r2SCAN meta-GGA gives Mn2CdTe3 in P3m1, No. 156 a magnetization M of 0.00 μ_B/atom.
r2SCAN meta-GGA predicts that Ni6YCeB4 in P6/mmm, No. 191 has a magnetization M of 0.11 μ_B/atom.
DFT-LDA gives CuRh2 in I4/mcm, No. 140 (+0.5% biaxial strain in the (100) plane) a magnetization M of 0.45 μ_B/atom.
DFT-LDA predicts that Mn2SSe in P4mm, No. 99 has a magnetization M of 0.61 μ_B/atom.
DFT (PBEsol) gives C14 WFe2 (remark: doubtful) a magnetization M of 0.39 μ_B/atom.
DFT-LDA predicts that TiWCN in P3m1 (-2% uniaxial strain along [0001]) has a magnetization M of 0.00 μ_B/atom.
MS2 predicts that Sr2ZrRuO6 in C2/m has a magnetization M of 0.20 μ_B/atom.
PBE+D3(BJ) predicts that VHfSe4 in P-3m1, No. 164 has a magnetization M of 0.18 μ_B/atom.
r2SCAN meta-GGA gives Fe8NiCa4O17 in P1, No. 1 a magnetization M of 0.40 μ_B/atom.
DFT (PBEsol) predicts that PtCo2Fe in Pmm2, No. 25 (+0.8% uniaxial strain along [010]) has a magnetization M of 1.56 μ_B/atom.
DFT-LDA gives VTi2HfO8 in Pm, No. 6 (+2.4% uniaxial strain along [100]) a magnetization M of 0.08 μ_B/atom.
r2SCAN meta-GGA gives Ni3Sb in Fm-3m (on the lattice of Ni3Al) a magnetization M of 0.00 μ_B/atom.
DFT (PBE) gives BiFeO3 in Pm-3m a magnetization M of 0.54 μ_B/atom. When BiFeO3 (perovskite) is measured, the saturation moment per atom is 0.01 μB (in a saturating field, 5 K, weak ferromagnetism of canted antiferromagnet, epitaxial film, SQUID magnetometry).
PBE+U predicts that VTlSrO4 in P212121, No. 19 has a magnetization M of 0.00 μ_B/atom.
DFT-LDA gives ReMoTe4 in P-6m2, No. 187 a magnetization M of 0.01 μ_B/atom.
DFT (PBEsol) gives ZnAgScPr in P4mm, No. 99 a magnetization M of 0.63 μ_B/atom.
DFT (PBE) gives CaMnSnO4 in Imma (+2% uniaxial strain along [100]) a magnetization M of 0.71 μ_B/atom.
PBE+D3(BJ) predicts that NiClI in R3m, No. 160 (at 4 GPa) has a magnetization M of 0.62 μ_B/atom.
r2SCAN meta-GGA predicts that Rb3VO3F2 in Fmm2 has a magnetization M of 0.00 μ_B/atom.
LDA (VWN) gives VNiAs2 in Pmn21, No. 31 a magnetization M of 0.00 μ_B/atom.
PBE+U predicts that Mn2SiO5 in Cmc21 has a magnetization M of 1.00 μ_B/atom.
DFT (PBE) predicts that Cu3Co5 in Fmm2, No. 42 (-1.5% biaxial strain in the (010) plane) has a magnetization M of 0.99 μ_B/atom.
SCAN predicts that NiFe2Ru in P4/mmm, No. 123 (on the lattice of RuFe2Pt) has a magnetization M of 2.04 μ_B/atom.
DFT (PBEsol) predicts that NiPd3 in C2/c, No. 15 has a magnetization M of 0.48 μ_B/atom.
r2SCAN meta-GGA predicts that SnFe2PbO6 in P4/mmm, No. 123 has a magnetization M of 0.78 μ_B/atom.
DFT (PBEsol) gives Pt2FeCuF12 in P-1, No. 2 (-1.5% uniaxial strain along [100]) a magnetization M of 0.31 μ_B/atom.
RPBE predicts that hexagonal Laves phase Fe2Hf (at 10 GPa) has a magnetization M of 1.00 μ_B/atom. When Fe2Hf (Fd-3m) at ambient pressure is measured, the saturation moment per atom is 1.12 μB (4.2 K, saturation magnetization).
DFT (PBE) predicts that TiKOSe in Pmm2, No. 25 (-0.75% biaxial strain in the (100) plane) has a magnetization M of 0.25 μ_B/atom.
PBE+U gives Mn2Sc2N3Cl3 in P-6m2, No. 187 a magnetization M of 0.73 μ_B/atom.
PBE+U predicts that FeCr3In4O8 in R-3m, No. 166 has a magnetization M of 0.25 μ_B/atom.
DFT-LDA predicts that Mn6GaCuN2 in Fm-3m (remark: doubtful) has a magnetization M of 0.45 μ_B/atom.
DFT (PBEsol) gives Ba2LaRuO6 in R-3 (at 5 GPa) a magnetization M of 0.30 μ_B/atom.